First-principles data

| Compound | Symmetry | System | observed | Theory | Remark | Calculated direct gap E<sub>g</sub>,dir [eV] |
|---|---|---|---|---|---|---|
| ordered PbTe<sub>0.5</sub>S<sub>0.5</sub> | R-3m | (11-20)-oriented surface, 4.4-Å-thick slab | - | HSE06 | - | 2.273 |
| P<sub>2</sub>Te<sub>3</sub> | Pnma | (010)-oriented surface, 5.8-Å-thick slab | - | HSE06 | - | 0.754 |
| CdBe<sub>4</sub>Se<sub>5</sub> | I-4m2 | (100)-oriented surface, 5.6-Å-thick slab | - | PBEsol | - | 1.673 |
| Li<sub>2</sub>HfF<sub>6</sub> | P-31m | - | - | PBE | - | 7.747 |
| AgCu<sub>3</sub>O<sub>2</sub> | Cmce | (110)-oriented surface, 8.8-Å-thick slab | - | PBEsol+U+D3 | doubtful: the cells may differ in a second way, such as a distortion that only some of them made, so their differences needn't come from the stated change | 0.737 |
| Sb<sub>2</sub>SeTe<sub>2</sub> | R3m | free-standing 2D crystal, N = 2 layers | bulk Sb2SeTe2 (alloy, R-3m): band gap = 0.24 eV (300 K, infrared transmission) | r2SCAN+D3(BJ) | - | 0.550 |
| Sc2Te3 | R-3m | sheet, 3 layers | - | r2SCAN+rVV10 | - | 1.263 |
| BeSiP<sub>2</sub> | R3m | (11-20)-oriented surface, 10.8-Å-thick slab | - | HSE06@PBE | - | 1.604 |
| Li4AgCl5 | I4/mmm | (100) surface, 5.6 Å film | - | PBEsol | - | 2.238 |
| ordered InTe<sub>0.5</sub>Se<sub>0.5</sub> | R3m | - | - | HSE06 | - | 0.662 |
| ilmenite-type LiTaO<sub>3</sub> | - | (0001)-oriented surface, 14.5-Å-thick slab | bulk LiTaO3 (R3c): smallest direct gap = 4.9 eV (298 K) | PBE | - | 4.549 |
| NaGeI<sub>3</sub> | P2<sub>1</sub>/m | free-standing 2D crystal, N = 2 layers | - | PBE0@PBE | - | 4.164 |
| InAlPSb | P3m1 | (11-20) surface, 4.3 Å film | - | PBE | - | 1.642 |
| Al2PAs | R3m | (11-20) surface, 9.9 Å film | - | PBE+D3 | - | 1.256 |
| orthorhombic ZnGeN2 | Pna21 | (100) surface, 11.0 Å film | bulk ZnGeN2 (orthorhombic, Pna21): band gap = 3.3 eV | PBE | - | 1.024 |
| InAl<sub>2</sub>P<sub>2</sub>As | P3m1 | (11-20)-oriented surface, 6.0-Å-thick slab | - | r2SCAN | - | 0.883 |
| TaReS<sub>4</sub> | Pm | free-standing 2D crystal, N = 2 layers | - | HSEsol | - | 1.978 |
| ordered Mg<sub>0.75</sub>Zn<sub>0.25</sub>O | R-3m | - | - | HSEsol | - | 5.131 |
| GaAl2P3 | P3m1 | - | - | HSE06 | - | 3.054 |
| ordered Mg<sub>0.5</sub>Zn<sub>0.5</sub>O | R-3m | (11-20)-oriented surface, 9.0-Å-thick slab | Mg0.5Zn0.5O (alloy, P63mc): band gap = 4.5 eV (film) | HSE06@PBE | - | 2.881 |
| ordered In<sub>0.5</sub>Al<sub>0.5</sub>N | Pna2<sub>1</sub> | (100)-oriented surface, 14.4-Å-thick slab | In0.5Al0.5N (alloy, wurtzite, P63mc): optical gap = 2.56 eV (film, sputtered on sapphire, degenerate n-type 10^20-10^21 cm-3, Burstein-Moss shifted) | LAK | - | 1.554 |
| monoclinic AlGaO<sub>3</sub> | - | (100)-oriented surface, 17.7-Å-thick slab | AlGaO3 (alloy, R-3c): band gap = 6.45 eV (film, XPS energy-loss onset) | HSE06@PBE | - | 5.159 |
| BiSc<sub>2</sub>N<sub>3</sub> | Immm | - | - | HSE06 | - | 1.671 |
| SnGeSeTe | Pm | free-standing 2D crystal, 1L | - | HSE06@PBE | - | 1.256 |